First-principles data

Crystal  Symmetry  System  Method  Result  measured
TiMn2  P63/mmc  -2.4% biaxial strain in the (0001) plane  PBE  density of states within about 0.4 eV of the Fermi level 1.225 states/eV per atom; spin polarisation near the Fermi level 4.01 %; largest spin moment on one atom 0.693 μB; energy relative to the unstrained cell 16.20 meV/atom; mean in-plane stress, positive in tension -8.811 GPa  -
tetragonal SnTi2PbO6  P4/mmm  external pressure of 6 GPa  PBEsol  lattice constant a 3.869 Å; lattice constant c 7.737 Å; density 7.421 g/cm³; mean distance to the nearest neighbour 2.091 Å; shortest distance from Sn to its first shell of neighbours 2.722 Å; longest distance from Sn to its first shell of neighbours 2.736 Å  -
monoclinic ordered Ge1.5Si1.5N4  C2  -3% strain applied along the [001] axis  PET-OMat-S (machine-learned potential)  energy relative to the unstrained cell 6.055 meV/atom; uniaxial stress, positive in tension -5.997 GPa  -
1T-titanium(IV) selenide  -  -  LDA  density of states within about 0.2 eV of the Fermi level 0.324 states/eV per atom; mean Fermi velocity 4.241 10⁵ m/s; Drude plasma energy (mean over directions) 2.924 eV; Drude plasma energy (in the basal plane) 3.142 eV; Drude plasma energy (along c) 2.428 eV; resistivity times mean free path, ρλ (mean over directions) 30.04 10⁻¹⁶ Ω m²  plasma energy 0.992 eV (single crystal, in the basal plane, 300 K, Drude-Lorentz fit to infrared reflectance)
orthorhombic NiRuSi2  Pmn21  -  PBEsol  volume 12.7 Å³ per atom  -
trigonal ordered Sc0.5Al0.5N  P3m1  -  PBE  volume 12.5 Å³ per atom  -
trigonal Sn2Si  P3m1  -  PET-OMat-S (machine-learned potential)  bulk modulus 44 GPa  -
tetragonal ordered Si0.5Sn0.5  I-4m2  external pressure of 2 GPa  PBEsol  volume 20.5 Å³ per atom  -